Calculated properties

Rb₃AuI₂ [I4/mmm] by LDA => lowest optical phonon at the zone centre (negative if imaginary) 15.97 cm⁻¹, mean electronic relative permittivity 3.349, long-wavelength refractive index (mean over directions) 1.830, birefringence (extraordinary less ordinary index) -0.005
CaNa2SiSTe3 [Cm] by PET-OMat-S (machine-learned potential) => volume 29 Å³/atom
KTlI₂ [R3m], +1.5% [112̄0] uniaxial strain by HSE => theoretical band gap 3.6 eV
ScZrNi4Ga2 [P-6m2] by MACE-MPA-0 (machine-learned potential) => volume 15 Å³/atom
TaTi₃C₄ [Cmmm] by SCAN+rVV10 => density of states within about 0.2 eV of the Fermi level 0.212 states/eV per atom
TaPd [P4/nmm] by HSE => volume 16 Å³/atom
Zn₄SeS₂Te [Cm] by GGA-PBEsol => theoretical smallest direct gap 0.678 eV
RuAl [P2₁3], at the lattice parameters of PtAl by HSE => theoretical band gap 0.0 eV; vs lab value: unstrained RuAl (Pm-3m): band gap 0 eV (metallic, no gap)
SnGeSi [P3m1] by SevenNet-l3i5 (machine-learned potential) => volume 26 Å³/atom
Ca₂MgAu [Cmmm] by AM05 => volume 27 Å³/atom
MgIn2Te4 [I4/m] by PET-OMAD-S (machine-learned potential) => volume 34 Å³/atom
AgTlSe₂O₈ [C2/m] by HSE => theoretical band gap 1.6 eV
B₄As₃P [P4̄3m] by GLLB-SC => mean electron mass 0.30 m_e
Cs₂CaCl₄ [I4/mmm] by HSE => density 2.915 g/cm³, mean distance to the nearest neighbour 2.929 Å, lattice constant a 5.418 Å, lattice constant c 17.38 Å, mean distance from the Ca site to its 6 nearest neighbours 2.717 Å
Ag5Al [P4/mmm] by LDA => theoretical band gap 0.0 eV
In2Te [C2/m], -1.5% biaxial strain in the (001) plane by HSE => density of states within about 0.2 eV of the Fermi level 0.263 states/eV per atom
LuScO2 [R-3m] by GGA-PBEsol => lowest optical phonon at the zone centre (negative if imaginary) 126.6 cm⁻¹
YInS₂ [R3̄m] by r²SCAN (remark: without LO-TO splitting) => top optical phonon 266 cm-1
Zr₃S₂Se₄ [P3̄m1], biaxially strained by +2% in the (0001) plane by GFN1-xTB (tight binding) (remark: doubtful: it relaxed to a cell whose proportions differ from the given one's by over 8%) => energy relative to the unstrained cell 5.552 meV/atom, mean in-plane stress, positive in tension 1.824 GPa
Sr₂AsBr [R3̄m], biaxially strained by +1.2% in the (0001) plane by LDA => theoretical smallest direct gap 1.129 eV
Li₅AgCu₄ [Cmmm], -0.75% [100] uniaxial strain by GGA-PBEsol (remark: without LO-TO splitting) => top optical phonon 451 cm-1
Mg₆Au₂Pd [P3̄m1] by HSE => theoretical band gap 0.0 eV
Ga2AlB3N2As4 [Cm] by PET-MAD-S 1.6 (machine-learned potential) => energy of formation -0.2 eV/atom
Zr₂N [I4₁/amd] by r2SCAN+SOC => theoretical band gap 0.0 eV
ZrCuSi2 [P4/nmm] by r²SCAN => volume 15 Å³/atom
Al₂B₅N₆P [R3m], biaxially strained by +3% in the (0001) plane by r²SCAN => volume 8 Å³/atom
ZnAl₂SnAs₄ [I4̄2m] by LDA => lowest optical phonon at the zone centre (negative if imaginary) 74.42 cm⁻¹
InGaPAs [Pmm2], at the lattice parameters of InAlPAs by HSE => theoretical band gap 1.1 eV
TiSiC₂ [R3m], biaxially strained by +2% in the (0001) plane by r²SCAN (remark: without LO-TO splitting) => top optical phonon 812 cm-1
B2 NiMn [Pm3̄m], +4.5% [111] uniaxial strain by AM05 (remark: without LO-TO splitting) => top optical phonon 262 cm-1
RaSnF₆ [R3̄] by GGA-PBEsol (remark: without LO-TO splitting) => top optical phonon 553 cm-1
SrMg₅Pd₂ [Immm] by HSE => volume 23 Å³/atom